Calculated properties

Ga2Au (Fm-3m) (on the lattice of AuAl2) was studied in DFT (PBEsol), where its bulk resistivity at room temperature equals 8.8 micro-ohm cm. When unstrained Ga2Au (Fm-3m) is measured, the resistivity is 13 μΩ cm (295 K, quoted from Jan et al.).
Within DFT-LDA, face-centered cubic Pd is found to have an atomic volume of 14.2 Å3/atom. Measurements on it find a volume of 14.75 Å³/atom (diffraction).
Within rSCAN, half-Heusler BiNiY is found to have a calculated bandgap energy of 0.29 eV.
YKS2 (R-3m) was studied in HSE06@PBE, where its calculated minimum direct band gap equals 4.124 eV.